DFT results

NaHgVO4 (Imma, no. 74), compare: mixture
functional: RPBE against the same mixture relaxed again
E_RPBE(compound) − E_RPBE(competing-phase mixture): 96 meV atom⁻¹

NaIn5Se8 (F-43m, no. 216)
functional: r2SCAN+rVV10
average volume per atom: 26.8 A^3/atom

Sr5Ta6O20 (P-1)
functional: r2SCAN+rVV10
ΔEf: -3.35 eV atom⁻¹

Na2SiO3 (Cmc2_1, no. 36)
functional: DFT (PBEsol)
average volume per atom: 12.9 A^3/atom
expt.: volume 12.58 Å³/atom (diffraction)

Al2GeO5 (C2/c), interstitial F
functional: the study of a defect (r2SCAN, against HSE06's band edges, with one trapped carrier's self-interaction removed)
E_form (mid-gap Fermi level, growth conditions favoring the defect): 4.64 eV
interstitial incorporation energy of fluorine from its elemental phase, with the Fermi level at the centre of the band gap: 1.41 eV

NiO (P63/mmc)
functional: r2SCAN+U
average volume per atom: 9.2 A^3/atom
expt.: NiO (Fm-3m): volume 9.12 Å³/atom (diffraction)

VO2F (Pcca), (010) surface
functional: r2SCAN+rVV10
surface energy: 0.22 J/m²

Ta24Os5Ir3 (Im-3, no. 204)
functional: DFT (PBEsol)
G: 126 GPa
Young's modulus: 327 GPa

LuRu2P2 (I4/mmm, no. 139)
functional: DFT (r2SCAN)
bulk modulus K: 190 GPa

Ca2CuGa3P4 (R3m, no. 160)
functional: DFT (r2SCAN)
G: 55 GPa
Young's modulus: 132 GPa

CuAu4 (R-3m), (0001) surface
functional: DFT (r2SCAN)
surface energy: 0.77 J/m²
expt.: Cu0.2Au0.8 (alloy): mean surface energy 1.14 J/m² (1123 K)

Co2NbAl (I4/mmm, no. 139)
functional: DFT (r2SCAN)
highest magnetic moment on any atom: 1.24 μ_B
saturation magnetisation μ_0M_s: 0.44 T
magnitude of the spin polarisation of the Fermi-level density of states: 100 %
energy change from FM to the most stable non-FM ordering: 73 meV per magnetic atom
expt.: Co2NbAl (Fm-3m): saturation moment per atom 0.338 μB (at 4.2 or 5 K); Co2NbAl (Fm-3m): ordered moment 0.67 μB (for Co)